We ran r²SCAN+rVV10 on Ba₅Sr₃Ca₈Si₈ in No. 99 and found that its average volume per atom is 32.5 A^3/atom.
When La₃Ti₄O₁₂ in No. 204 is calculated with r2SCAN, the average volume per atom is 12.5 A^3/atom.
When LiMg4GaF12 in I41md is calculated with r2SCAN, the average volume per atom is 10.7 A^3/atom.
We ran vdW-DF3-opt2 on WSeS in No. 6 and found that its average volume per atom is 19.2 A^3/atom.
We ran r2SCAN on Zr₆Pd₂Ag in No. 139 and found that its average volume per atom is 20.5 A^3/atom.
When Ba₂Th₂SbAs₃ in No. 166 is calculated with r²SCAN+rVV10, the average volume per atom is 33.2 A^3/atom.
We ran r2SCAN on NbMnSi in No. 189 and found that its average volume per atom is 14.4 A^3/atom. Measurements on it find a volume of 14.07 Å³/atom (diffraction).
When TaAlSi in No. 43 is calculated with r2SCAN, the average volume per atom is 15.3 A^3/atom.
When NiIrSi₂ in No. 31 is calculated with r2SCAN, the average volume per atom is 13.2 A^3/atom.
When VRu₃ in No. 166 is calculated with r2SCAN, the average volume per atom is 13.5 A^3/atom.
When CdZn₂F₆ in No. 136 is calculated with r2SCAN, the average volume per atom is 12.7 A^3/atom.
We ran HSE06 on Mn₇O₈ in No. 225 and found that its average volume per atom is 11.2 A^3/atom.
When HoPaO₄ in No. 131 is calculated with r2SCAN, the average volume per atom is 12.7 A^3/atom.
We ran r2SCAN on UMnPt₆ in No. 123 and found that its average volume per atom is 16.4 A^3/atom.
When La₂O(CO₃)₂ in No. 84 is calculated with r²SCAN+rVV10, the average volume per atom is 17.8 A^3/atom.
We ran r²SCAN+rVV10 on Sc6WO12 in R-3 and found that its average volume per atom is 11.2 A^3/atom. Experimentally, it has a volume of 11.64 Å³/atom (diffraction).
When Cs₃Li₂AlAs₂Te in No. 67 is calculated with r²SCAN+rVV10, the average volume per atom is 30.4 A^3/atom.
We ran r2SCAN on Ca₇AgAl₁₇Se₃₂ in No. 1 and found that its average volume per atom is 25.8 A^3/atom.
When Co₄Ni₃Sn₇ in No. 191 is calculated with r2SCAN, the average volume per atom is 16.8 A^3/atom.
When Y2GeO5 in C2/c is calculated with r2SCAN, the average volume per atom is 14.2 A^3/atom. Experiment gives it a volume of 14.09 Å³/atom (300 K, diffraction).
We ran r²SCAN+D4 on La4SeSI4 in R-3m and found that its average volume per atom is 35.4 A^3/atom.
When BaSrMg₂Ta₂N₆ in No. 38 is calculated with r2SCAN, the average volume per atom is 14.3 A^3/atom.
When ZnBeSnGeN₄ in No. 7 is calculated with r2SCAN, the average volume per atom is 11.2 A^3/atom.
We ran r²SCAN+rVV10 on Cs₂MgTe₂ in No. 58 and found that its average volume per atom is 47.1 A^3/atom.